DFT results

Sc$_3$InN$_4$ (Pm-3m)
functional: PBEsol
V/N: 11.6 Å³ per atom

beta′-AgZn
functional: PBEsol
V/N: 15.2 Å³ per atom
measured: volume 15.72 Å³/atom (diffraction)

Nb$_4$Sb$_2$O (P-6m2)
functional: PBEsol
V/N: 18.3 Å³ per atom

HfVN$_2$ (Pmma), ordered, space group Pmm2, 67% unlike pairs
functional: SevenNet-l3i5 (machine-learned potential)
V/N: 10.5 Å³ per atom

AlInO$_3$ (R-3c)
functional: SevenNet-0 (machine-learned potential)
V/N: 10.3 Å³ per atom

WSTe (P-6m2), +2% uniaxial strain along [1-100]
functional: PET-OMat-S+D3(BJ) (machine-learned potential)
V/N: 20.9 Å³ per atom

niobium disulphide (P6$_3$mc)
functional: LDA
V/N: 18.3 Å³ per atom

tetragonal scheelite BiVO4 (I41/a), started as I41/a
functional: MACE-MPA-0 (machine-learned potential)
V/N: 13.1 Å³ per atom
measured: BiVO4 (Pbcn): volume 13.46 Å³/atom (diffraction)

AgAlTe2 (I-42d), +0.8% biaxial strain in the (001) plane
functional: PET-OMat-S (machine-learned potential)
V/N: 31.6 Å³ per atom
measured: unstrained AgAlTe2 (I-42d): volume 29.31 Å³/atom (diffraction)

SrTaNb$_2$C$_6$ (Cm), biaxial ε$_∥$ = -2.4%, (010) plane
functional: PET-MAD-S 1.6 (machine-learned potential)
V/N: 12.2 Å³ per atom

BST50 (Pmm2)
functional: rigid-ion Morse (force field)
remark: doubtful
V/N: 12.4 Å³ per atom

LaIr$_5$ (P6/mmm)
functional: PBEsol
V/N: 17.5 Å³ per atom
measured: volume 17.63 Å³/atom (diffraction)

vanadium diboride (P6$_3$/mmc), at 8 gigapascals
functional: PET-OMat-S (machine-learned potential)
V/N: 8.1 Å³ per atom
measured: VB2 (P6/mmm) at ambient pressure: volume 7.93 Å³/atom (295 K, diffraction)

SnGe4S3Te2 (R3m), -3% uniaxial strain along [1-100]
functional: rev-vdW-DF2
V/N: 23.9 Å³ per atom

TiSiC2 (R3m)
functional: PET-OMAD-S+D3(BJ) (machine-learned potential)
V/N: 11.4 Å³ per atom

rock-salt InN (Fm-3m), at 10 GPa
functional: LDA
V/N: 11.7 Å³ per atom
measured: InN (P63mc) at ambient pressure: volume 15.39 Å³/atom (diffraction)

BaFe$_2$P$_2$ (I4/mmm)
functional: rev-vdW-DF2
V/N: 17.9 Å³ per atom
measured: volume 18.35 Å³/atom (diffraction)

MnFe5Ni6 (P4/mmm)
functional: PBEsol
V/N: 10.7 Å³ per atom

monoclinic hafnia
functional: PBE
V/N: 11.8 Å³ per atom
measured: volume 11.53 Å³/atom (diffraction)

Zn$_2$BiNbN$_4$ (Pm), biaxial ε$_∥$ = -0.75%, (010) plane
functional: PET-OMAD-S (machine-learned potential)
V/N: 12.9 Å³ per atom

ScHS2 (Cmc21), +0.5% biaxial strain in the (010) plane
functional: PET-OMat-S+D3(BJ) (machine-learned potential)
V/N: 19.1 Å³ per atom

AlGe$_2$TaO$_6$ (Fm-3m), at 5 gigapascals
functional: PBEsol
V/N: 10.9 Å³ per atom

WHfS$_2$Se$_2$ (Pm)
functional: PBE+D3(BJ)
V/N: 20.4 Å³ per atom

Na2Li2OSe (R-3m)
functional: PBEsol
V/N: 17.4 Å³ per atom

Ba$_2$SrZr$_3$O$_9$ (Amm2)
functional: PBE
V/N: 14.9 Å³ per atom

In$_2$PSb (P3m1)
functional: PBE
V/N: 31.6 Å³ per atom

K$_6$NCl$_3$ (Fm-3m)
functional: PET-MAD-S 1.6 (machine-learned potential)
V/N: 35.4 Å³ per atom

B2 MgAu (Pm-3m)
functional: r²SCAN
V/N: 17.4 Å³ per atom
measured: volume 17.48 Å³/atom (diffraction)

WMo$_2$S$_4$Se$_2$ (Cm)
functional: PBE+D3(BJ)
V/N: 18.1 Å³ per atom

Mg2TeS (Cm)
functional: PBEsol
V/N: 27.4 Å³ per atom

silicon dioxide (Fd-3m), at 1.5 gigapascals
functional: PBEsol
V/N: 17.0 Å³ per atom
measured: SiO2 (Fd-3m) at ambient pressure: volume 15.04 Å³/atom (diffraction)

NaYOS (Pmm2)
functional: PBE
V/N: 23.2 Å³ per atom